SevenNet-0 (machine-learned potential) gives YbNi4Cd (F-43m) (-3% biaxial strain in the (111) plane) (remark: without LO-TO splitting) a maximum zone-center phonon frequency (no LO-TO splitting) of 301 cm-1.
MACE-MPA-0 (machine-learned potential) predicts that ordered Ta$_{0.125}$Nb$_{0.875}$ (P4/mmm, tetragonal) (remark: without LO-TO splitting) has a maximum zone-center phonon frequency (no LO-TO splitting) of 209 cm-1.
DFT-HSE06 gives Ga$_3$BN$_2$P$_2$ (P3m1, trigonal) (on the lattice of Al3BN2P2) (remark: without LO-TO splitting) a maximum zone-center phonon frequency (no LO-TO splitting) of 927 cm-1.
DFT-r2SCAN gives PbSc$_2$GeO$_6$ (R3, rhombohedral) (remark: without LO-TO splitting) a maximum zone-center phonon frequency (no LO-TO splitting) of 688 cm-1.
DFT-r2SCAN predicts that ScBi$_2$SbS$_6$ (P1, triclinic) (+2.4% uniaxial strain along [001]) (remark: without LO-TO splitting) has a maximum zone-center phonon frequency (no LO-TO splitting) of 354 cm-1.
r2SCAN+D3(BJ) gives PSF$_3$ (Pmn2$_1$, orthorhombic) (at 1.5 GPa) (remark: without LO-TO splitting) a maximum zone-center phonon frequency (no LO-TO splitting) of 957 cm-1.
DFT-PBEsol predicts that Cs$_2$Au$_2$ZrS$_3$Se (P1, triclinic) (remark: without LO-TO splitting) has a maximum zone-center phonon frequency (no LO-TO splitting) of 362 cm-1.
DFT-PBEsol predicts that the Mn-Fe-Ni compound Mn$_3$FeNi$_2$ (P4/mmm, tetragonal) (-3% biaxial strain in the (110) plane) (remark: without LO-TO splitting) has a maximum zone-center phonon frequency (no LO-TO splitting) of 310 cm-1.
CAM-B3LYP gives CsCa2TaO5 (Immm) (remark: without LO-TO splitting) a maximum zone-center phonon frequency (no LO-TO splitting) of 745 cm-1.
DFT-r2SCAN gives C15 NbCr$_2$ (Fd$\bar{3}$m, cubic) (+2.4% uniaxial strain along [110], other dimensions held) (remark: without LO-TO splitting) a maximum zone-center phonon frequency (no LO-TO splitting) of 390 cm-1.
PET-OMAD-S (machine-learned potential) predicts that the potassium magnesium cadmium antimonide K$_2$MgCdSb$_2$ (P$\bar{4}$m2, tetragonal) (remark: without LO-TO splitting) has a maximum zone-center phonon frequency (no LO-TO splitting) of 235 cm-1.
rVV10+SOC gives Ba$_2$HfS$_2$Se$_2$ (I4/mmm, tetragonal) (remark: without LO-TO splitting) a maximum zone-center phonon frequency (no LO-TO splitting) of 340 cm-1.
HSE12s gives the Sr-Ta-Ir compound SrTaIr (P4/nmm, tetragonal) (remark: without LO-TO splitting) a maximum zone-center phonon frequency (no LO-TO splitting) of 199 cm-1.
DFT-PBEsol predicts that KICl$_2$ (R$\bar{3}$m, rhombohedral) (remark: without LO-TO splitting) has a maximum zone-center phonon frequency (no LO-TO splitting) of 260 cm-1.
DFT-PBEsol gives Mg$_2$Zn$_3$STe$_4$ (R3m, rhombohedral) (+1.5% biaxial strain in the (11-20) plane, other dimensions held) (remark: without LO-TO splitting) a maximum zone-center phonon frequency (no LO-TO splitting) of 340 cm-1.
HSEsol predicts that 3R-AgInO$_2$ (+1.2% uniaxial strain along [1-100]) (remark: without LO-TO splitting) has a maximum zone-center phonon frequency (no LO-TO splitting) of 636 cm-1. As measured, unstrained AgInO2 (3-layer polytype, R-3m) has a highest zone-centre phonon of 614 cm⁻¹ (powder, Raman).